DFT results

crystal	symmetry	system	method	computed band gap [eV]	experiment
rh-In2O3	-	-	HSE06@PBE	2.9	band gap = 3.0 eV (corundum type, approximate)
BP	P63/mmc, No. 194	free-standing 2D crystal, 1 ML	GGA-PBEsol	0.9	bulk BP (F-43m): band gap = 2.0 eV (298 K)
Bi2GeSe2Te2	R3m, No. 160	free-standing 2D crystal, 1 ML	HSEsol	0.9	-
TaTiO4	Cmmm	(010) surface, 6.8 Å film	DFT-LDA	0.0	-
ILuPTl	R3m, No. 160	free-standing 2D crystal, 2-layer stack	GGA-PBEsol	1.3	-
PSi	C2/m, No. 12	free-standing 2D crystal, 1 ML	HSE06@PBE	2.6	bulk PSi (Cmc21): band gap = 1.71 eV
RuCoAl2	P21	-	RPBE	0.0	-
TiVWN3	Amm2	(010) surface, 5.7 Å film	GGA-PBE	0.0	-
BiSbSnTe4	R3m, No. 160	-	HSE	0.5	-
Al5As2P2Sb	P1, No. 1	-	HSE06@PBE	1.9	-
BrClH4MnO2	Cm, No. 8	-	TPSS	2.2	-
HfSSe	P3m1	sheet, 4 layers	GGA-PBEsol	0.4	-
AlGaN2(11-20) surface	P3m1, No. 156	film thickness 9.5 Å	HSE06@PBE	3.5	-
GeN2OSi(001) surface	P21, No. 4	film thickness 14.4 Å	HSE	4.3	-
Ga3STe2	C2/m, No. 12	-	HSE06@PBE	1.6	-
GaInN2(11-20) surface	R3m, No. 160	film thickness 10.1 Å	HSE06@PBE	1.5	In0.5Ga0.5N (alloy, wurtzite, P63mc): band gap = 1.75 eV (film, 295 K, optical absorption)
CsF6Sb(11-20) surface	R-3, No. 148	film thickness 8.2 Å	HSE06@PBE	7.6	-
AcH2(111) surface	Fm-3m, No. 225	film thickness 13.5 Å	LDA+SOC	0.0	-
C2Na2Pt(11-20) surface	P-3m1, No. 164	film thickness 4.5 Å	GGA-PBE	0.8	-
Ru2Sb2TeS	P21	(001) surface, 12.0 Å film	HSE	0.2	-
IrCo5	Cmmm	(010) surface, 10.5 Å film	GGA-PBEsol	0.0	-
WZ AsGa(10-10) surface	-	film thickness 10.3 Å	HSE06@PBE	1.6	bulk AsGa (zincblende, F-43m): band gap = 1.42 eV (300 K, spectroscopic ellipsometry)
BrHSr(100) surface	P4/nmm, No. 129	film thickness 12.5 Å	PW91	3.6	-
Ba4BiSb	I4mm, No. 107	-	HSE	0.0	-
Mo2S3Se	Cm, No. 8	free-standing 2D crystal, 1 ML	HSE06@PBE	2.2	Mo2S3Se (alloy, P63/mmc): optical gap = 1.79 eV (1 layer, photoluminescence)
TaWSi4	Cmmm	(010) surface, 4.0 Å film	GGA-PBE	0.0	-
alpha-Ga2O3	R-3c, No. 167	-	DFT-LDA	2.6	band gap = 5.1 eV (α, corundum)
SrCu2N2	P2/m	(110) surface, 10.0 Å film	GGA-PBEsol	0.0	-
K3RbPd6Te8	C2	-	HSE06@PBE	0.9	-
GePtSiTi	Pmn21, No. 31	-	DFT-LDA	0.0	-
AsB5GaN5	P1, No. 1	-	DFT-LDA	0.0	-
rhombohedral Bi	R-3m	(11-20) surface, 6.9 Å film	DFT-LDA	0.2	bulk Bi (R-3m): smallest direct gap = 0.01 eV (0 K, L-point gap of a semimetal, indirect band overlap)